DFT results

When tetragonal Cd$_2$AgTlSe$_4$ (#121) is calculated with DFT (r2SCAN), the total magnetic moment per atom is 0.0 μ_B/atom.
We ran hybrid DFT (HSE06) on GaAl2CrVSiO12 (P-1) and found that its calculated minimum direct energy gap is 2.58 eV.
We ran r²SCAN+rVV10 on rhombohedral Ac$_7$BaSb$_5$Te$_2$Se (#160) and found that its ΔE$_f$ is -1.7 eV atom⁻¹.
When BaSr2O3 (P-3m1) is calculated with DFT (r2SCAN), the crystal density is 5.40 g/cc, the formation energy with respect to competing phases is 20 meV/atom and the atomization energy per atom is 5.24 eV atom⁻¹.
We ran DFT (r2SCAN) on VW8 (I4/mmm) and found that its ΔE$_f$ is 0.0 eV atom⁻¹.
We ran DFT (r2SCAN) on tetragonal Ag$_2$CaGeS$_4$ (#121) and found that its bulk elastic modulus is 52 GPa.
When interstitial Au in SrLaAlGeO6 (P4/nmm) is calculated with r²SCAN, against HSE06's band edges, the donor depth below E$_c$ is 1.39 eV, the depth ΔE of the deepest defect level from the closer of E$_c$ and E$_v$ is 2.16 eV and the acceptor level above the VBM is 3.79 eV.
When La2Pd2S (P-3m1) is calculated with DFT (r2SCAN), the crystal density is 6.73 g/cc, the formation energy with respect to competing phases is 270 meV/atom, the atomization energy per atom is 5.02 eV atom⁻¹ and the density of states at the Fermi level is 0.36 per eV per atom.
When rhombohedral BiSb$_3$Te$_6$ (#166) is calculated with r²SCAN+D4, the modulus of rigidity is 18 GPa and the modulus of elasticity is 45 GPa. Experiment gives BiSb3Te6 (alloy, R-3m) a shear modulus of 20 GPa (ultrasonic pulse-echo). Experiment gives Bi0.5Sb1.5Te3 (alloy, R-3m) a Young's modulus of 40.1 GPa (polycrystal, mechanically alloyed, spark plasma sintered, nanoindentation).
We ran DFT (r2SCAN) on the (102) surface of PdThOTe (P4/nmm) and found that its electron work function is 3.2 eV.
When the (110) surface plane of orthorhombic Ag$_2$Rb$_2$TeS (#51) (atoms: as cut) is calculated with r²SCAN+rVV10, the semilocal ionization energy is 3.95 eV and the semi-local DFT electron affinity (EA) is 2.78 eV.
We ran r²SCAN+rVV10 on the (10$\bar{1}$0) surface plane of hexagonal Ca$_3$TeSe$_2$ (#194) and found that its valence band maximum below the vacuum level is 4.5 eV.
When tetragonal MoHf$_2$Si$_2$ (#127) is calculated with DFT (r2SCAN), the modulus of rigidity is 118 GPa and the modulus of elasticity is 292 GPa.
When rhombohedral ZrHfMg$_2$N$_4$ (#166) is calculated with DFT (r2SCAN), the mean atomic volume is 11 Å3/atom.
When trigonal WNb$_6$Ti$_{30}$N$_{39}$ (#162) is calculated with DFT (r2SCAN), the bulk elastic modulus is 286 GPa.
When orthorhombic MgNa$_2$O$_2$ (#71) is calculated with DFT (r2SCAN), the total magnetic moment per atom is 0.0 μ_B/atom.